Calculations on tetragonal AgCoSc2 (No. 123) with PET-OMat-S (machine-learned potential) (remark: doubtful: it relaxed to a cell whose proportions differ from the given one's by over 8%; without LO-TO splitting) yield a highest-frequency Γ mode without LO–TO splitting of 249 cm^-1.
With PBEsol, we obtain for trigonal Cd3Hg2MgS6 (No. 156) (uniaxial strain ∥ [11-20]: -0.8%) (remark: without LO-TO splitting) a highest-frequency Γ mode without LO–TO splitting of 359 cm^-1.
Calculations on rhombohedral AgCo2Sn4 (No. 166) with r2SCAN (remark: without LO-TO splitting) yield a highest-frequency Γ mode without LO–TO splitting of 211 cm^-1.
Calculations on rhombohedral Cd4STe4Zn (No. 160) (-1.5% biaxial (11-20) strain at constant perpendicular cell length) with PET-MAD-S 1.6 (machine-learned potential) (remark: without LO-TO splitting) yield a highest-frequency Γ mode without LO–TO splitting of 278 cm^-1.
With r2SCAN, we obtain for tetragonal CoLuOP (No. 129) ((001) biaxial strain, ε = +1.5%) (remark: without LO-TO splitting) a highest-frequency Γ mode without LO–TO splitting of 553 cm^-1.
Calculations on monoclinic HNaS (No. 11) (cell parameters taken from NaHSe) with HSE06 (remark: without LO-TO splitting) yield a highest-frequency Γ mode without LO–TO splitting of 2670 cm^-1.
Calculations on cubic Ag2O (No. 225) with r2SCAN (remark: without LO-TO splitting) yield a highest-frequency Γ mode without LO–TO splitting of 108 cm^-1. In experiments on Ag2O (Pn-3m), the highest zone-centre phonon is 540 cm⁻¹ (powder, 300 K, far-infrared absorption).
With SG4, we obtain for Ag2HgGeTe4 (I-4) (+1.5% biaxial strain in the (001) plane, other dimensions held) (remark: without LO-TO splitting) a highest-frequency Γ mode without LO–TO splitting of 201 cm^-1.